Computed values

rock-salt LiCl [Fm-3m] by rVV10 (remark: without LO-TO splitting) => maximum zone-center phonon frequency (no LO-TO splitting) 188 1/cm [expt.: LiCl (Fm-3m): highest zone-centre phonon 201 cm⁻¹ (film, far-infrared transmission)]
1T-TiS2 [P-3m1] by DFT-HSE06 => computed direct band gap 1.18 eV
EuIr2Si2 [I4/mmm] by revPBE+D3 => μ_spin(Eu) 6.57 Bohr magnetons
Ba2YInSe5 [Cmc2_1] by DFT-r2SCAN => cohesive energy (Ec) 4.51 eV per atom
W by r²SCAN+D4 => bulk modulus B 326 GPa [expt.: bulk modulus 323.2 GPa (298 K, isothermal)]
Ni2TiIn [Fm-3m] by HSEsol => magnetic moment 0.00 Bohr magnetons per atom
rhombohedral LiNbO3 [R3c] by DFT-r2SCAN => static k value 33.6 [expt.: static permittivity 28 (single crystal, along polar axis)]
rock-salt YbS [Fm-3m] by HSEsol => V/N 22.3 A^3/atom [expt.: volume 22.87 Å³/atom (diffraction)]
LiYbW2O8 [P2/c] by revPBE+D3 => lattice parameter a 4.980 Å, b-axis length 5.918 Å, cell length c 10.872 Å, angle between the a and c axes 114.66 deg
ZnTe, at the r2SCAN+rVV10 geometry by LC-ωPBE => computed E_gap 6.73 eV [expt.: band gap 2.26 eV (298 K)]
CsMnBr3 [P6_3/mmc] by r²SCAN+rVV10 => bulk modulus B 19 GPa
monoclinic CsH2PO4 [P2_1/m] by vdW-DF-cx => lattice parameter a 4.919 Å, b-axis length 6.267 Å, cell length c 7.875 Å, angle between the a and c axes 108.59 deg [expt.: a = 7.912, b = 6.383, c = 4.88 Å (X-ray diffraction, on the paper's own axes)]